{"formula": "tetragonal Nb₂PtPd", "sg": "No. 123", "xc": "HSE06", "bulk elastic modulus [GPa]": 233}
{"formula": "rhombohedral AgNaSn₂Br₆", "sg": "No. 146", "xc": "SevenNet-0 (machine-learned potential)", "bulk elastic modulus [GPa]": 6}
{"formula": "hexagonal VAl₅", "sg": "No. 182", "xc": "PBEsol", "bulk elastic modulus [GPa]": 110}
{"formula": "monoclinic Zr₃Ir₆FeCo₂", "sg": "No. 12", "xc": "PET-OMat-S (machine-learned potential)", "remark": "not the ground state", "bulk elastic modulus [GPa]": 227}
{"formula": "trigonal BaPBiO₆", "sg": "No. 149", "xc": "HSE06", "bulk elastic modulus [GPa]": 107}
{"formula": "orthorhombic TiVSi₂", "sg": "No. 26", "xc": "PET-OMat-S (machine-learned potential)", "bulk elastic modulus [GPa]": 157}
{"formula": "orthorhombic NaZnCl₃", "sg": "No. 36", "xc": "r²SCAN+D3(BJ)", "bulk elastic modulus [GPa]": 18}
{"formula": "tetragonal NiAu₂", "sg": "No. 139", "xc": "BEEF-vdW", "bulk elastic modulus [GPa]": 129}
{"formula": "orthorhombic NbMo₂", "sg": "No. 67", "xc": "PET-OMat-S (machine-learned potential)", "bulk elastic modulus [GPa]": 219}
{"formula": "rhombohedral VB₃", "sg": "No. 166", "xc": "PET-OMAD-S (machine-learned potential)", "bulk elastic modulus [GPa]": 230}
{"formula": "monoclinic Bi₂Se₃", "sg": "No. 11", "xc": "PET-OMAD-S (machine-learned potential)", "bulk elastic modulus [GPa]": 27, "lab value": "Bi2Se3 (rhombohedral tetradymite, R-3m): bulk modulus 53 GPa (300 K, high-pressure powder XRD)"}
{"formula": "cubic LiRuPdIn", "sg": "No. 216", "xc": "HSE06", "bulk elastic modulus [GPa]": 130}
{"formula": "BaCdAg2Zn", "sg": "F222", "xc": "SevenNet-l3i5 (machine-learned potential)", "bulk elastic modulus [GPa]": 41}
{"formula": "rhombohedral Al₇P₅As₂", "sg": "No. 160", "xc": "SevenNet-l3i5+D3(BJ) (machine-learned potential)", "bulk elastic modulus [GPa]": 90}
{"formula": "orthorhombic Ni₂Fe₃", "sg": "No. 71", "xc": "PBEsol", "bulk elastic modulus [GPa]": 189, "lab value": "Fe0.60Ni0.40 (alloy, Fm-3m): bulk modulus 129 GPa (paramagnetic-state modulus)"}
{"formula": "cubic Co₅In₃", "sg": "No. 229", "xc": "PBEsol", "bulk elastic modulus [GPa]": 160}
{"formula": "trigonal Pd₂AgSn₂", "sg": "No. 164", "xc": "PET-OMAD-S (machine-learned potential)", "bulk elastic modulus [GPa]": 104}
{"formula": "triclinic Na₂HgSnSeS₃", "sg": "No. 1", "xc": "r²SCAN", "bulk elastic modulus [GPa]": 29}
{"formula": "MoRu", "sg": "Pmma", "xc": "PBEsol", "bulk elastic modulus [GPa]": 304}
{"formula": "cubic TiOs₂Sn", "sg": "No. 225", "xc": "PBEsol", "bulk elastic modulus [GPa]": 255}
{"formula": "V3MoRu2", "sg": "P4/mmm", "xc": "PBEsol", "bulk elastic modulus [GPa]": 265}
{"formula": "SrCaAu2P2", "sg": "P-3m1", "xc": "PET-OMAD-S (machine-learned potential)", "bulk elastic modulus [GPa]": 70}
{"formula": "W2InGaO8", "sg": "Imm2", "xc": "PBEsol", "bulk elastic modulus [GPa]": 207}
{"formula": "tetragonal V₂MoRh", "sg": "No. 123", "xc": "PBEsol", "bulk elastic modulus [GPa]": 250}